Q: What does r2SCAN+rVV10 give for rock-salt GaN co-doped with 33.3 at.% Zn and 16.7 at.% Nb (cation basis) (zero stress, one Ga₂₄Zn₁₆Nb₈N₄₈ special quasirandom structure (SQS)) (remark: not checked against measurements)?
A: The unit-cell parameter a is 4.304 Å.

Q: What does HSE give for polar orthorhombic (Pca2_1) ZrO₂, Si on 6.25% of cation sites, uncompensated O vacancies on 3.12% of O sites (zero stress, one Zr₃₀Si₂O₆₂ special quasirandom structure (SQS)) (remark: not checked against measurements)?
A: The unit-cell parameter a is 5.269 Å, the b lattice parameter is 5.036 Å and the unit-cell dimension along the c axis is 5.048 Å.

Task: estimate the r²SCAN result for rock salt GaN with Sc on 66.7% of the cation sites (stress-free, one quasi-random Sc32Ga16N48 cell).
Answer: unit-cell parameter a 4.417 Å

As measured, Pd2HfAl (Fm-3m) has a = 6.376 Å (polycrystal, powder XRD).
Q: What does RPBE give for Heusler Pd2HfAl (Fm-3m) (remark: the lattice has imaginary phonons at 295 K in one or more functionals)?
A: The a-axis lattice constant is 6.479 Å.

Task: estimate the GGA-PBEsol result for wurtzite AlN alloyed with Y at 16.7% of cation sites, with Y filling contiguous (0001) planes in turn (unstrained Al₄₀Y₈N₄₈ supercell) (remark: not checked against measurements).
Answer: unit-cell parameter a 3.212 Å and unit-cell dimension along the c axis 5.167 Å

Q: What does DFT-LDA give for rutile TiO2 with 1 Pb for Ti and 1 O vacancy in 12 formula units (lowest arrangement found, stress-free, space group Pm, the ideal rutile cell's axes a ≤ b) (remark: not checked against measurements; the rutile cell is partly reconstructed; the rutile cell can't hold a distortion that may lower it)?
A: The cell parameter a is 4.603 Å, the b-axis lattice constant is 4.603 Å, the length of lattice vector c is 2.928 Å, the V/Z is 31.00 Å³ and the maximum deviation of the cell angles from 90° is 1.6 °.

Q: What does r2SCAN+rVV10 give for rock salt ZnO with Mg on 41.7% of the cation sites (stress-free, one quasi-random Zn28Mg20O48 cell) (remark: not checked against measurements)?
A: The unit-cell parameter a is 4.231 Å.

When Mo (bcc, Im-3m) at ambient pressure is measured, a = 3.15 Å (298 K).
Q: What does RPBE give for cubic Mo (Im3̄m) (under a sustained equitriaxial tensile stress of 2 GPa)?
A: The a-axis lattice constant is 3.184 Å.

Q: What does HSE give for wurtzite Zn₀.₆₇Mg₀.₃₃O doped with La (12.5% of cation sites), charge-compensated by cation vacancies (6.25% of cation sites) (zero stress, one Zn₂₃Mg₁₆La₆O₄₈ special quasirandom structure (SQS)) (remark: not checked against measurements)?
A: The unit-cell parameter a is 3.347 Å and the unit-cell dimension along the c axis is 5.165 Å.

Task: estimate the r2SCAN+rVV10 result for a periodic (110) heterostructure of alternating SrTiO₃ and SrZrO₃ perovskite layers (stress-free P21 phase, 1 cation planes alternating with 1, pseudocubic frame with a ≤ b) (remark: not checked against measurements).
Answer: cell parameter a 3.987 Å, b-axis lattice constant 3.991 Å, length of lattice vector c 4.070 Å, V/Z 64.76 Å³, mean angle subtended at a shared anion by adjacent octahedral cations 161.7 ° and maximum deviation of the cell angles from 90° 0.1 °

Task: estimate the r2SCAN+rVV10 result for anatase-type TiO₂ with Zr occupying 3 of the Ti sites in 8 formula units (single stress-free SQS cell, P2, axes as in undistorted anatase, a ≤ b) (remark: not checked against measurements).
Answer: cell parameter a 3.858 Å, b-axis lattice constant 3.858 Å, length of lattice vector c 10.015 Å, V/Z 37.26 Å³ and maximum deviation of the cell angles from 90° 0.3 °

Q: What does GGA-PBEsol give for the polar Pca2₁ phase of ZrO₂ with 12.5 cat.% Sb and compensating vacancies on 3.12% of O sites (zero stress, one Zr₂₈Sb₄O₆₂ special quasirandom structure (SQS)) (remark: not checked against measurements)?
A: The unit-cell parameter a is 5.324 Å, the b lattice parameter is 5.083 Å and the unit-cell dimension along the c axis is 5.102 Å.

Measurements on Pb3Y (Pm-3m) find a = 4.813 Å (experimental value quoted from Havinga et al. 1970).
Task: estimate the r²SCAN result for cubic Pb₃Y (Pm3̄m).
Answer: a-axis lattice constant 4.861 Å

Experiment gives GaHfNi2 (Fm-3m) a = 6.045 Å (diffraction).
Task: estimate the r²SCAN result for cubic GaHfNi₂ (Fm3̄m).
Answer: a-axis lattice constant 6.023 Å

Task: estimate the r2SCAN+rVV10 result for Nd/F co-substituted anatase TiO₂ with 1 Nd on the Ti sublattice and 1 F on the O sublattice per 8 f.u. (configuration: lowest energy found, stress: zero, space group: Cm, axes: ideal anatase with a ≤ b) (remark: not checked against measurements; its symmetry isn't settled).
Answer: cell parameter a 3.769 Å, b-axis lattice constant 3.784 Å, length of lattice vector c 10.283 Å, V/Z 36.65 Å³ and maximum deviation of the cell angles from 90° 1.6 °

Task: estimate the r²SCAN result for wz-AlN:Zn,Ge with 8.33% Zn and 8.33% Ge as percentages of all cation sites (zero stress, one Al₄₀Zn₄Ge₄N₄₈ special quasirandom structure (SQS)) (remark: not checked against measurements).
Answer: unit-cell parameter a 3.121 Å and unit-cell dimension along the c axis 5.022 Å

Q: What does r2SCAN+rVV10 give for AlN with 16.7% cation-site La doping in the layered-hexagonal (h-BN-type) phase, layers held planar (lattice-matched in plane to wurtzite (0001), biaxially strained by -2%, one SQS supercell (Al₄₀La₈N₄₈)) (remark: not checked against measurements)?
A: The unit-cell parameter a is 3.180 Å and the unit-cell dimension along the c axis is 5.548 Å.

Q: What does r²SCAN give for the rock-salt phase of AlN containing 8.33 at.% Mg (cation basis) and 8.33 at.% O (anion basis) (zero stress, one Al₄₄Mg₄N₄₄O₄ special quasirandom structure (SQS)) (remark: not checked against measurements)?
A: The unit-cell parameter a is 4.056 Å.

Task: estimate the r2SCAN+rVV10 result for zinc blende Al₀.₆₇Sc₀.₃₃N doped with 33.3% Ga on the cation sites (zero stress, one Sc₁₆Al₁₆Ga₁₆N₄₈ special quasirandom structure (SQS)).
Answer: unit-cell parameter a 4.572 Å

Q: What does r2SCAN+rVV10 give for Al₀.₆₇Sc₀.₃₃N with 12.5% cation-site La doping in the layered-hexagonal (h-BN-type) phase, layers held planar (zero stress, one Al₂₆Sc₁₆La₆N₄₈ special quasirandom structure (SQS)) (remark: not checked against measurements)?
A: The unit-cell parameter a is 3.594 Å and the unit-cell dimension along the c axis is 4.369 Å.

In the lab, TaB2 (P6/mmm) shows a = 3.078 Å (hexagonal).
Task: estimate the r²SCAN result for AlB2-type TaB2 (P6/mmm).
Answer: a-axis lattice constant 3.0903 Å and length of lattice vector c 3.3039 Å

In the lab, RuSi (Pm-3m) shows a = 2.9 Å (α, CsCl type).
Task: estimate the r²SCAN result for cubic RuSi (Pm3̄m).
Answer: a-axis lattice constant 2.916 Å

Task: estimate the DFT-LDA result for rutile TiO₂ with 1 Ti replaced by Hf in a supercell of 16 formula units (stress-free, space group Fmmm, the ideal rutile cell's axes a ≤ b) (remark: not checked against measurements).
Answer: cell parameter a 4.566 Å, b-axis lattice constant 4.566 Å, length of lattice vector c 2.938 Å, V/Z 30.63 Å³ and maximum deviation of the cell angles from 90° 0.1 °

Task: estimate the GGA-PBEsol result for Pca2₁ Hf₀.₅Zr₀.₅O₂ with 6.25% Ti on the cation sites ((001)-oriented film at -3% biaxial strain, single Hf₁₅Zr₁₅Ti₂O₆₄ special quasirandom structure) (remark: not checked against measurements).
Answer: unit-cell parameter a 5.077 Å, b lattice parameter 4.864 Å and unit-cell dimension along the c axis 5.147 Å

Task: estimate the GGA-PBEsol result for rock-salt GaN co-doped with 33.3 at.% Ca and 16.7 at.% Ta (cation basis) (zero stress, one Ga₂₄Ca₁₆Ta₈N₄₈ special quasirandom structure (SQS)) (remark: not checked against measurements).
Answer: unit-cell parameter a 4.555 Å

Q: What does r2SCAN+rVV10 give for scandium-doped wurtzite AlN (16.7% of cation sites) ((0001)-oriented film at +3% biaxial strain, single Al₄₀Sc₈N₄₈ special quasirandom structure) (remark: not checked against measurements)?
A: The unit-cell parameter a is 3.275 Å and the unit-cell dimension along the c axis is 4.850 Å.

Task: estimate the DFT-LDA result for wz-GaN:Li,Zr with 12.5% Li and 25% Zr as percentages of all cation sites (zero stress, one Ga₃₀Zr₁₂Li₆N₄₈ special quasirandom structure (SQS)) (remark: not checked against measurements).
Answer: unit-cell parameter a 3.305 Å and unit-cell dimension along the c axis 5.048 Å

Task: estimate the r²SCAN result for polar orthorhombic (Pca2_1) ZrO₂, La on 6.25% of cation sites, compensating O vacancies on 1.56% of O sites, uncompensated O vacancies on 3.12% of O sites (zero stress, one Zr₃₀La₂O₆₁ special quasirandom structure (SQS)) (remark: not checked against measurements).
Answer: unit-cell parameter a 5.302 Å, b lattice parameter 5.098 Å and unit-cell dimension along the c axis 5.131 Å

Q: What does r²SCAN give for polar orthorhombic (Pca21) HfO2 with Al on 6.25% of the cation sites and compensating vacancies on 1.56% of the O sites ((001) film at -3% biaxial strain, one quasi-random Hf30Al2O63 cell) (remark: not checked against measurements)?
A: The unit-cell parameter a is 5.086 Å, the b lattice parameter is 4.860 Å and the unit-cell dimension along the c axis is 5.140 Å.

Q: What does r2SCAN+rVV10 give for wz-AlN:Be,Zr with 8.33% Be and 8.33% Zr as percentages of all cation sites (zero stress, one Al₄₀Be₄Zr₄N₄₈ special quasirandom structure (SQS)) (remark: not checked against measurements)?
A: The unit-cell parameter a is 3.136 Å and the unit-cell dimension along the c axis is 4.951 Å.

Q: What does r²SCAN give for wz-AlN:Zn,Si with 4.17% Zn and 4.17% Si as percentages of all cation sites (zero stress, one Al₄₄Zn₂Si₂N₄₈ special quasirandom structure (SQS)) (remark: not checked against measurements)?
A: The unit-cell parameter a is 3.105 Å and the unit-cell dimension along the c axis is 4.987 Å.

Q: What does r²SCAN give for rock-salt AlN co-doped with 16.7 at.% Mg and 8.33 at.% Ta (cation basis) (zero stress, one Al₃₆Mg₈Ta₄N₄₈ special quasirandom structure (SQS)) (remark: not checked against measurements)?
A: The unit-cell parameter a is 4.133 Å.